rVV10 predicts that a sheet of 1T-hafnium disulfide (3 layers) has a CBM depth below vacuum of 5.27 eV.
LDA gives a (100)-oriented In3P2As surface [Imm2] (4.2 Å film) a CBM depth below vacuum of 3.88 eV.
PBEsol gives the (001) surface of chlorargyrite (silver chloride) (8.4 Å film) a CBM depth below vacuum of 4.15 eV. Experimentally, AgCl (Fm-3m) has an electron affinity of 3 eV.
r²SCAN+D3(BJ) gives the (010) surface of SrCl2 (strontium chloride) [Pnnm] (6.6 Å film) a CBM depth below vacuum of 1.99 eV.
PBE0@PBE predicts that a (010)-oriented MgSnO2 surface [P21/m] (7.0 Å film) has a CBM depth below vacuum of 2.23 eV.
PBEsol+D3 gives the (100) surface of Mg5Se2Te3 [C2/m] (9.2 Å film) a CBM depth below vacuum of 3.66 eV.
PBE gives the (001) surface of pyrite-type CdSe2 [Pa-3] (13.5 Å film) a CBM depth below vacuum of 4.34 eV.
PBE predicts that a (11-20)-oriented ferroelectric lithium tantalate surface [R3c] (7.7 Å film) has a CBM depth below vacuum of 4.00 eV.
LDA gives a sheet of BiVC2 (remark: doubtful) a CBM depth below vacuum of 5.41 eV.
PBE+rVV10L predicts that a sheet of beta-GaS [P63/mmc] (2 layers) has a CBM depth below vacuum of 3.93 eV.
PBE+D3(BJ) predicts that a sheet of ordered In0.5Ga0.5Se [R3m] (2 layers) (remark: doubtful) has a CBM depth below vacuum of 4.67 eV.
HSE03 predicts that a sheet of Sb2Se2Te [R-3m] (1 layer) has a CBM depth below vacuum of 4.55 eV.
PBE gives a (11-20)-oriented N-phase sodium niobate surface (5.5 Å film) a CBM depth below vacuum of 2.23 eV.
PBE gives a (001) film of CaBr2 (calcium bromide) (about 11 Å thick, with Sn for the outermost Ca) a CBM depth below vacuum of 3.28 eV.
PBEsol gives the (010) surface of Li2PdO2 [Immm] (7.6 Å film) a CBM depth below vacuum of 3.10 eV.
HSE06 predicts that a (0001)-oriented α-rhodium(III) oxide surface (7.0 Å film) (remark: doubtful: the step to a band edge, which was taken from another method's bands, may not hold here) has a CBM depth below vacuum of 4.26 eV.
PBE gives the (11-20) surface of ScAlN2 [P3m1] (6.7 Å film) a CBM depth below vacuum of 2.17 eV.
HSE06@PBE gives the (10-10) surface of ZnO (zinc oxide) (8.5 Å film) a CBM depth below vacuum of 4.72 eV. In the lab, it shows an electron affinity of 4.6 eV ((10-10) face).
PBE+D3(BJ) gives a sheet of TiS3 (titanium trisulfide) [P21/m] (1 layer) a CBM depth below vacuum of 5.09 eV.
PBEsol predicts that a (110)-oriented SnSeS surface [Imma] (8.0 Å film) has a CBM depth below vacuum of 5.14 eV.
RPBE gives a (110) film of InAs (indium arsenide) (about 13 Å thick, with Sb for the outermost As) a CBM depth below vacuum of 4.11 eV.
PBE gives a (10-10) film of CdTe (cadmium telluride) (about 12 Å thick, with Se for the outermost Te) a CBM depth below vacuum of 4.45 eV.
AM05 gives the (11-20) surface of CdAs2O6 (cadmium metaarsenate) [P-31m] (9.8 Å film) a CBM depth below vacuum of 6.01 eV.
PBE predicts that the (100) surface of ZrO2 (zirconia) [Pca21] (8.0 Å film) has a CBM depth below vacuum of 3.42 eV. Experiment gives ZrO2 (phase not stated) an electron affinity of 2.4 eV.